Calculated properties

## Sn2CuPd2Au [No. 156], +0.5% uniaxial strain parallel to [1-100]
WC results
density of states N(E) averaged over approximately E_F ± 0.2 eV: 0.334 states/eV per atom

## C12H24N2S2 [No. 2]
r2SCAN+D3(BJ)-ATM+SOC results
E_f: -0.19 eV atom⁻¹

## InCuOTe [No. 129]
mTASK results
density of states N(E) averaged over approximately E_F ± 0.2 eV: 0.286 states/eV per atom

## FeP4 [C2221]
GGA-PBEsol results
E_f: -0.50 eV atom⁻¹

## MoMnCu6 [P-6m2], on the lattice of MoMnCo6
N12 results
density of states N(E) averaged over approximately E_F ± 0.2 eV: 0.774 states/eV per atom
near-E_F spin polarization: -24.52 %
largest on-site spin moment: 3.373 Bohr magnetons

## NbZrSr2O6 [No. 12]
GGA-PBEsol results
E_f: -3.13 eV atom⁻¹

## PbSb2O6 [No. 162]
PBE0@PBE results
computed band gap: 4.02 eV
measured: band gap 3.54 eV (powder, UV-vis diffuse reflectance)

## AgPd2Cr [No. 123]
PBEsol+SOC results
net magnetization: 0.85 Bohr magnetons per atom

## Sr2NiTeO6 [Immm], spins parallel
GGA-PBEsol results
average volume per atom: 12.3 Å^3/atom
measured: Sr2NiTeO6 (C2/m): volume 12.34 Å³/atom (diffraction)

## In2Al2BP5 [Cm], +2.4% biaxial strain in the (010) plane, other dimensions held
GGA-PBEsol results
computed direct gap E_g,dir: 0.713 eV

## Mo2Ni7 [C2/m]
GGA-PBEsol results
remark: doubtful: it relaxed to a cell whose proportions differ from the given one's by over 8%
average volume per atom: 11.3 Å^3/atom

## IrTi4Zr [No. 12]
r²SCAN results
smallest first-neighbour distance of zirconium: 2.791 angstrom
distance from Zr to its farthest first-shell neighbor: 3.213 angstrom

## HgSe2 [No. 225]
rSCAN results
average volume per atom: 25.6 Å^3/atom

## Cr2Nb5 [No. 166]
PET-OMat-S (machine-learned potential) results
E_f: 0.08 eV atom⁻¹

## ferroelectric LiTaO3 [R3c], +2.25% shear strain between [0001] and [11-20]
GGA-PBEsol results
E_strain: 1.604 meV/atom
shearing stress: 2.178 GPa

## SnBiSe3 [R-3]
PET-OMAD-S+D3(BJ) (machine-learned potential) results
remark: without LO-TO splitting
highest optical phonon frequency at Γ: 227 cm⁻¹

## InGa6P7 [I-4m2], +2% biaxial strain in the (110) plane
r²SCAN results
electron effective mass: 0.31 m_e

## AuS2Cl [No. 20], -0.5% uniaxial strain parallel to [100]
PET-OMAD-S+D3(BJ) (machine-learned potential) results
remark: doubtful: it relaxed to a cell whose proportions differ from the given one's by over 8%
E_strain: 0.197 meV/atom
axial stress under uniaxial loading (tensile positive): -0.565 GPa

## SrCa7Ni4 [P1], +1.5% biaxial strain in the (100) plane
GGA-PBEsol results
average volume per atom: 29.0 Å^3/atom

## CoHf2Si2 [No. 12]
SevenNet-0 (machine-learned potential) results
average volume per atom: 15.6 Å^3/atom

## In4Ag5Ni [No. 12], +1.2% (001) biaxial strain
PET-OMat-S (machine-learned potential) results
average volume per atom: 21.6 Å^3/atom

## InLaSrO4 [No. 107]
MACE-MPA-0 (machine-learned potential) results
average volume per atom: 15.6 Å^3/atom

## C4H7I2NS2 [No. 9]
r2SCAN+D3(BJ) results
remark: doubtful
orientationally averaged effective hole mass (harmonic average): 4.838 m_e

## YZn2Ga2 [I4/mmm]
PET-OMat-S (machine-learned potential) results
remark: without LO-TO splitting
highest optical phonon frequency at Γ: 255 cm⁻¹